crystal  space group  case  functional  remark  result  lab value
AlCdH₅  Immm  -  PET-MAD-S 1.6 (machine-learned potential)  -  lowest optical phonon at the zone centre (negative if imaginary) -91.12 cm⁻¹  -
WHgO₄  I4₁/a  -  r2SCAN  without LO-TO splitting  top optical phonon 896 cm-1  WHgO4 (C2/c): highest zone-centre phonon = 924 cm⁻¹ (powder, Raman scattering at ambient pressure)
BiBa₂AsO₆  Fm3̄m  -  r2SCAN  -  mean electron mass 0.31 m_e  -
BiCdP  C2  -  HSE06  doubtful  theoretical smallest direct gap 0.765 eV  -
AlMn₄Ti  F4̄3m  (111) biaxial strain, ε = -3%  r2SCAN  -  theoretical band gap 0.00 eV  -
NiIr₂  Cmmm  -  MACE-MPA-0 (machine-learned potential)  -  volume 13.5 Å³/atom  -
Mn₂SrTe₃  P3̄m1  -  r2SCAN  not the ground state  theoretical band gap 0.63 eV  -
Ba2Pd6GeAs  R-3m  -  HSE06  -  volume 21.9 Å³/atom  -